When tetragonal Tl$_2$CdZnF$_6$ [No. 123] (+2.4% biaxial strain in the (001) plane, other dimensions held) is calculated with r²SCAN (remark: without LO-TO splitting), the highest-frequency Γ mode without LO–TO splitting is 454 cm⁻¹.

We ran mBJ on orthorhombic Sr$_6$SiGeO$_2$ [No. 44] (at 1 GPa) and found that its theoretical energy gap is 0.55 eV.

When GaAsS4 [I-4] (at 3 GPa) is calculated with r²SCAN, the lowest Γ-point phonon frequency excluding acoustic modes (imaginary reported as negative) is 103.8 cm⁻¹, the ⟨ε$_∞$⟩ is 6.146, the zero-frequency electronic refractive index (directional average) is 2.479 and the extraordinary minus ordinary refractive index is 0.104.

When Ba2Cu2In [Immm] is calculated with HSE, the theoretical energy gap is 0.00 eV.

We ran OFR2 on monoclinic Ag$_3$SnF$_7$ [No. 8] (at 4 GPa) and found that its theoretical min. direct gap is 0.698 eV.

We ran HSE06+D3(BJ) on rhombohedral ordered In$_{0.5}$Ga$_{0.5}$Se [No. 160] and found that its bulk modulus B is 35 GPa.

We ran HSE on Be2CdZn2S5 [R3m] and found that its theoretical min. direct gap is 3.222 eV.

We ran r²SCAN on MnFe2ZnN [P4/mmm] (+2% biaxial strain in the (110) plane, other dimensions held) and found that its theoretical energy gap is 0.00 eV.

When monoclinic TlGaO$_2$Cl$_2$ [No. 15] is calculated with r²SCAN+D3(BJ), the crystallographic density D$_x$ is 5.606 g/cm³, the ⟨d$_{NN}$⟩ is 2.153 Å, the lattice parameter a is 7.114 Å, the lattice parameter b is 16.20 Å, the lattice parameter c is 5.204 Å and the angle between the a and c axes of the conventional cell is 131.8 degrees.

We ran r²SCAN on monoclinic MgSiO$_3$ [No. 12] and found that its lattice parameter a is 12.54 Å, its lattice parameter b is 2.891 Å, its lattice parameter c is 5.594 Å, its crystallographic density D$_x$ is 3.342 g/cm³, its ⟨d$_{NN}$⟩ is 1.695 Å and its angle between the a and c axes of the conventional cell is 100.4 degrees. In experiments on MgSiO3 (enstatite, Pbca), the density is 3.2 g/cm³ (298 K).

When tetragonal TaTi$_2$AlB [No. 123] is calculated with r²SCAN, the lowest Γ-point phonon frequency excluding acoustic modes (imaginary reported as negative) is 149.1 cm⁻¹.

We ran HISS on tetragonal Ti$_2$SiGeO$_8$ [No. 119] (on the lattice of Hf2SiGeO8) and found that its lowest Γ-point phonon frequency excluding acoustic modes (imaginary reported as negative) is -135.7 cm⁻¹.

We ran HSE12+SOC on CdZn3Se4 [P-4m2] and found that its theoretical energy gap is 2.20 eV. When CdZn3Se4 (alloy, F-43m) is measured, the band gap is 2.46 eV (film, 15 K, photoluminescence).

We ran rVV10 on hexagonal YHBrI [No. 186] and found that its V/N is 24.6 Å³ per atom.

We ran HSE on Hg₂Zn₄TeSSe₄ [C2, #5] ([100]–[010] shear strain: +1.2%) (remark: without LO-TO splitting) and found that its highest-frequency Γ mode without LO–TO splitting is 284 cm⁻¹.

When monoclinic CsTlPdS$_2$ [No. 8] is calculated with GGA-PBEsol, the V/N is 26.4 Å³ per atom.